Computed values

DFT-r2SCAN predicts that ordered BiSb2O4Br0.5Cl0.5 in No. 139 has a crystal density of 7.144 g/cm³, a mean distance to the closest neighbouring atom of 2.353 Å, an a-axis length of 5.421 Å, a cell parameter along the c axis of 18.17 Å and a ⟨dNN⟩ (Bi site, 8-fold coordination) of 2.450 Å.

PBEsol+DMFT gives Fe5BSi2 in I4/mcm a largest persistent d-electron local moment in the paramagnet of 1.019 μB, a largest instantaneous d-shell magnetic moment of 1.948 μB and a quasiparticle mass renormalisation of 2.186.

DFT-HSE06 predicts that Ca2CdPBi in No. 36 has a calculated min. direct gap of 0.763 eV and a 50th-percentile optical transition energy of 3.612 eV.

M06-SX predicts that SnTaMoS6 in No. 156 has a calculated VBM–CBM gap of 0.00 eV.

DFT-HSE06 gives Mg2HfAu2Ga2 in No. 166 a calculated VBM–CBM gap of 0.00 eV.

non-SCC DFTB+LJ (tight binding) predicts that C27H22N2O in No. 2 has a calculated min. direct gap of 2.442 eV.

PET-OMat-S (machine-learned potential) predicts that MnTiF6 in No. 225 has a lowest q = 0 optical phonon frequency ν_opt (minus sign if imaginary) of -113.3 cm^-1.

rigid-ion Morse (force field) predicts that monoclinic ZrO2 in P21/c (+3% shear strain between [010] and [100]) has a strain energy Es of 5.686 meV per atom and a shear stress component of 5.137 GPa.

HSE06+D3(BJ) gives C2H6Cd in No. 14 a calculated min. direct gap of 5.027 eV.

DFT-r2SCAN gives ordered Rb0.5Na0.5PbP in No. 156 a V/N of 30.2 Å^3/atom.

DFT-PBEsol gives CrCo3 in No. 47 a polycrystalline transverse sound velocity of 3.841 km/s and an elastic Debye temperature θD of 586.4 K.

DFT-r2SCAN predicts that PtCo3B2 in No. 42 has a crystal density of 11.25 g/cm³, a mean distance to the closest neighbouring atom of 2.164 Å, an a-axis length of 4.385 Å, a b lattice parameter of 7.179 Å, a cell parameter along the c axis of 7.380 Å and a ⟨dNN⟩ (Pt site, 15-fold coordination) of 2.559 Å.

GW (G0W0@r2SCAN) gives Ca2MnI6 in No. 162 a calculated VBM–CBM gap of 4.86 eV.

DFT-r2SCAN predicts that ordered Hf0.5Ti0.5Rh3In2 in No. 38 has a longest Rh–neighbour distance in the first coordination sphere of 3.429 Å.

DFT-r2SCAN gives Ag3TlZrS4 in No. 215 a mh* (harmonic average over directions) of 0.814 m0, a GH of 4.67 GPa, a polycrystalline Young's modulus (Hill) of 13.43 GPa, a c11 of 59.18 GPa and a c12 of 25.14 GPa.

DFT-r2SCAN gives ScGaO3 in R-3c a mh* (harmonic average over directions) of 1.192 m0.

DFT-r2SCAN predicts that Co3PdNi2 in P2/m has a calculated VBM–CBM gap of 0.00 eV.

non-SCC DFTB (tight binding) predicts that pyrite-type SiO2 in Pa-3 has a V/N of 7.0 Å^3/atom. In experiments on SiO2 (P3221), the volume is 12.56 Å³/atom (diffraction).

CHGNet 0.3.0 (machine-learned potential) predicts that InAl5As3P3 in No. 156 (at 3 gigapascals) has a V/N of 22.0 Å^3/atom.

DFT-r2SCAN predicts that Lu2CoCuO6 in No. 148 has a V/N of 10.3 Å^3/atom.

DFT-HSE06 gives CrO in No. 131 (-2.4% biaxial strain parallel to (001)) a max. atomic spin moment ms of 3.388 μB.

DFT (LDA) gives MnFePd2Ni4 in No. 123 (+1% biaxial strain parallel to (001)) a magnetic moment of 1.20 μB per atom.

WC predicts that Ni2Se3 in No. 148 (-0.5% biaxial strain parallel to (0001)) has a density of states within about 0.2 eV of the Fermi energy of 0.603 states/eV per atom.

SCAN+rVV10 gives Rb2TiWN4 in No. 82 (+2% biaxial strain parallel to (001)) a mh* (harmonic average over directions) of 0.703 m0.